Benchmark for C8H9ClN4O (P-1)

### Volume
| source | value | notes |
|---|---|---|
| r2SCAN+rVV10 | 9.48 Å³/atom | calculated |
| expt. | 9.90 Å³/atom | 120 K, diffraction |